With DFT (LDA), we obtain for α-Ga₂O₃ a mh* (harmonic average over directions) of 1.367 m_0.
Calculations on monoclinic Sn₄S₄SeTe₃ [Pm] with DFT-PBE yield a calculated E_gap of 0.0 eV.
With DFT-PBEsol, we obtain for hexagonal close-packed Ru an a-axis length of 2.688 Å, a lattice parameter c of 4.249 Å, a ρ of 12.62 g/cm³, an average nearest-neighbour interatomic distance of 2.631 Å, a min. Ru–1NN distance of 2.631 Å and a largest Ru–ligand distance in the first coordination shell of 2.688 Å. Measurements on it find a = 2.7, c = 4.28 Å (hcp) and a density of 12.1 g/cm³ (hexagonal, 293 K).
Calculations on trigonal Bi₂Se [P3̄m1] (+2.4% uniaxial strain parallel to [112̄0]) with PBE+D3 (remark: doubtful) yield a near-Fermi-level density of states (DOS, window half-width ≈ 0.4 eV) of 0.517 states/eV per atom and an E_strain of 2.572 meV per atom.
With DFT-PBE, we obtain for monoclinic ordered Sn₀.₅Si₀.₅O₂ [P2₁] a calculated E_gap of 2.2 eV.
With DFT-PBEsol, we obtain for β-LiPb (-3.6% uniaxial strain parallel to [110]) a volume per atom of 21 Å³/atom. Experimentally, unstrained LiPb (Pm-3m) has a volume of 21.84 Å³/atom (diffraction).
With DFT (LDA), we obtain for AlSc2N3 [C2/m] a volume per atom of 10 Å³/atom.
Calculations on beta-Sn3N4 [P63/m] with RPBE (remark: doubtful: it includes the strain energy of another functional's geometry) yield a formation energy per atom of 0.5 eV atom⁻¹.
With SevenNet-l3i5 (machine-learned potential), we obtain for CoF2 [P42/mnm] (+1.6% biaxial strain in the (001) plane, other dimensions held) (remark: without LO-TO splitting) a highest-frequency Γ mode without LO–TO splitting of 438 1/cm.
Calculations on ScInAlN3 [I4mm] with DFT-PBEsol (remark: without LO-TO splitting) yield a highest-frequency Γ mode without LO–TO splitting of 705 1/cm.
With SevenNet-l3i5 (machine-learned potential), we obtain for YTaO4 [P-4m2] (at 1.5 GPa) a volume per atom of 11 Å³/atom. Experimentally, YTaO4 (P2/c) at ambient pressure has a volume of 12.21 Å³/atom (diffraction).
Calculations on epsilon-Cu₃Sn [Pmmn] ((001) biaxial strain, ε = -2.4%) with r2SCAN+rVV10 yield a near-Fermi-level density of states (DOS, window half-width ≈ 0.2 eV) of 0.253 states/eV per atom, an E_strain of 8.827 meV per atom and a mean biaxial stress (tension positive) of -4.098 GPa.
With WC, we obtain for rhombohedral Ba₃AsPO₈ [R3m] a calculated minimum direct band gap of 4.645 eV.
Calculations on rhombohedral ordered Ge₀.₇Si₀.₃ [R3m] with GFN1-xTB (tight binding) yield a shear modulus (VRH average) of 37.26 GPa, a modulus of elasticity (Hill average) of 95.60 GPa, an elastic modulus C11 of 128.1 GPa, an elastic modulus C12 of 49.03 GPa and an elastic modulus C13 of 43.29 GPa.
With PBE+U, we obtain for V2Sb3O8 [C2/c] a highest spin magnetic moment among all atomic sites of 1.550 μ_B.
With DFT-PBEsol, we obtain for η-AuSn4 [Ccce] a near-Fermi-level density of states (DOS, window half-width ≈ 0.2 eV) of 0.442 states/eV per atom.
With DFT-PBE, we obtain for tetragonal WReO₆ [P4/mmm] (9 GPa) a near-Fermi-level density of states (DOS, window half-width ≈ 0.2 eV) of 0.165 states/eV per atom.
With PBE0@PBE, we obtain for Al4PAs3 [Cm] a calculated minimum direct band gap of 3.177 eV.
With DFT (r2SCAN), we obtain for SnSi3O8 [P2/m] (+0.75% uniaxial strain along [001]) a volume per atom of 9 Å³/atom.
With WC, we obtain for SrCaO2 [P-6m2] (+2% uniaxial strain along [1-100], other dimensions held) (remark: doubtful) a CBM effective mass of 0.78 m_0.
Calculations on a two-dimensional (2D) nanosheet of GaGe₂SbS₅ (with the lattice vectors of ScGe₂SbS₅) with DFT-PBE (remark: doubtful) yield an E_vac − E_VBM of 5.4 eV.
Calculations on CaC2-type LuC2 [I4/mmm] with optB88-vdW yield a lowest q = 0 optical phonon frequency ν_opt (minus sign if imaginary) of 318.3 1/cm.
With DFT-PBEsol, we obtain for rhombohedral Na₂TaNbO₆ [R3] (remark: without LO-TO splitting) a highest-frequency Γ mode without LO–TO splitting of 922 1/cm.
With DFT-PBEsol, we obtain for monoclinic Pd₂Ni₂SiGe₃ [Pm] ((001) biaxial strain, ε = +3.6%) a volume per atom of 15 Å³/atom.
With PBE+D3(BJ), we obtain for hexagonal ordered InSe₀.₅S₀.₅ [P6̄m2] a formation energy per atom of -0.5 eV atom⁻¹.
Calculations on monoclinic ZrNi₃GeSi₃ [Pm] with revPBE (remark: doubtful: it includes the strain energy of another functional's geometry) yield a formation energy per atom of -0.4 eV atom⁻¹.
With DFT-PBEsol, we obtain for YSc2Ga3N6 [C2] a volume per atom of 11 Å³/atom.
With DFT-PBE, we obtain for tetragonal Pb₂BiTaO₆ [I4/m] a ρ of 9.709 g/cm³, an average nearest-neighbour interatomic distance of 2.169 Å, an a-axis length of 5.961 Å, a lattice parameter c of 8.668 Å and a Pb-site bond length averaged over the 8 nearest neighbours of 2.816 Å.
With DFT-PBEsol, we obtain for tetragonal ordered Hf₀.₅Zr₀.₅O₂ [I4₁/a] (-1.2% uniaxial strain parallel to [001]) a calculated minimum direct band gap of 4.177 eV.
Calculations on orthorhombic Pb₃ZrTi₂O₉ [Pmm2] ((100) biaxial strain, ε = +3%) with DFT (LDA) yield a largest Ti–ligand distance in the first coordination shell of 1.997 Å and an ε⊥ (normal to the (100) plane) of -2.219 %.
Calculations on rhombohedral YIn₃N₄ [R3̄m] with MACE-MPA-0 (machine-learned potential) yield a lowest q = 0 optical phonon frequency ν_opt (minus sign if imaginary) of 73.59 1/cm.
With DFT-PBEsol, we obtain for trigonal LaLuO₃ [P3m1] (+0.75% uniaxial strain parallel to [112̄0]) an a-axis length of 3.717 Å, a lattice parameter c of 5.854 Å, a ρ of 8.518 g/cm³, an average nearest-neighbour interatomic distance of 2.252 Å, a min. La–1NN distance of 2.319 Å and a largest La–ligand distance in the first coordination shell of 2.622 Å.